Calculated properties

GaAlP₂ (P2₁/m); PET-OMAD-S (machine-learned potential); mean atomic volume 20 Å3/atom
Ag₄ZnIn₂ (C2/m); DFT (PBEsol); mean atomic volume 19 Å3/atom
Cd₂Si₂SbPAs₂ (C2); PET-OMat-S+D3(BJ) (machine-learned potential); mean atomic volume 24 Å3/atom
HfHgGa₂ (C2/m); DFT (PBEsol); mean atomic volume 18 Å3/atom
RbLiH₂BrCl₃ (P1); PET-MAD-S 1.6 (machine-learned potential); mean atomic volume 24 Å3/atom
BaSr2Au3In9 (Fmm2); PET-OMAD-S (machine-learned potential); mean atomic volume 26 Å3/atom
In₄GaN₅ (Imm2); r²SCAN+SOC; mean atomic volume 15 Å3/atom
TiNb₅ (Cmmm); DFT (PBEsol); mean atomic volume 17 Å3/atom
K₃NbSe₂Te₂ (Fmm2); r²SCAN+D3(BJ); mean atomic volume 35 Å3/atom
La₈As₄SbP₃ (I4/mmm); PET-MAD-S 1.6 (machine-learned potential); mean atomic volume 29 Å3/atom
LaNiCuSi₂ (I4̄m2); r²SCAN+SOC; mean atomic volume 17 Å3/atom
Ra2AuO3 (Immm); r2SCAN meta-GGA; mean atomic volume 20 Å3/atom
Mg2CdZn2Se5 (R3m); DFT (PBEsol); mean atomic volume 25 Å3/atom
AlGa₂Si₃P₃ (Cm); DFT (PBEsol); mean atomic volume 20 Å3/atom
Mg₆La₂Ge₃ (P6̄2m); r2SCAN meta-GGA; mean atomic volume 23 Å3/atom
LaH₂I (P3̄m1); DFT-LDA; mean atomic volume 19 Å3/atom
Ag6TeO6 (R-3); MACE-MPA-0 (machine-learned potential); mean atomic volume 15 Å3/atom
PbSnTe₂ (P4/mmm); MS1; mean atomic volume 33 Å3/atom
Cd₃Hg₂SeS₄ (Imm2); Stillinger-Weber (force field); mean atomic volume 25 Å3/atom
Ni3AgCu4 (Pmm2); r2SCAN meta-GGA; mean atomic volume 12 Å3/atom
Ca₂CdSb₂ (Cmc2₁); DFT (PBEsol); mean atomic volume 28 Å3/atom [expt.: Ca2CdSb2 (Pnma): volume 29.25 Å³/atom (120 K, diffraction)]
Pb₅Sn₂S₇ (P1̄); DFT (PBEsol); mean atomic volume 25 Å3/atom
FeCo₃Ga₂ (P4/mmm); DFT (PBEsol); mean atomic volume 11 Å3/atom
In₂Ga₄Te₃Se₃ (Cm); rev-vdW-DF2; mean atomic volume 29 Å3/atom
MoRh₂ (P2₁/m); DFT (PBEsol); mean atomic volume 14 Å3/atom
Nb8Co (I4/mmm); PET-OMat-S (machine-learned potential); mean atomic volume 17 Å3/atom
full-Heusler HfNi₂Sn (Fm3̄m); SevenNet-0 (machine-learned potential); mean atomic volume 15 Å3/atom [expt.: volume 15.19 Å³/atom (diffraction)]
YbNi₂Si₂ (Fmmm); r2SCAN meta-GGA; mean atomic volume 15 Å3/atom
Y₄SnSiS₂ (I4̄m2); r²SCAN+D3(BJ); mean atomic volume 24 Å3/atom
Ga₃SiCP₃ (Pm); PET-OMat-S (machine-learned potential); mean atomic volume 18 Å3/atom
Ba2MgBi2 (Cmc21); PET-MAD-S 1.6 (machine-learned potential); mean atomic volume 41 Å3/atom
MgZn₃C₄N₈ (C2); r2SCAN meta-GGA; mean atomic volume 13 Å3/atom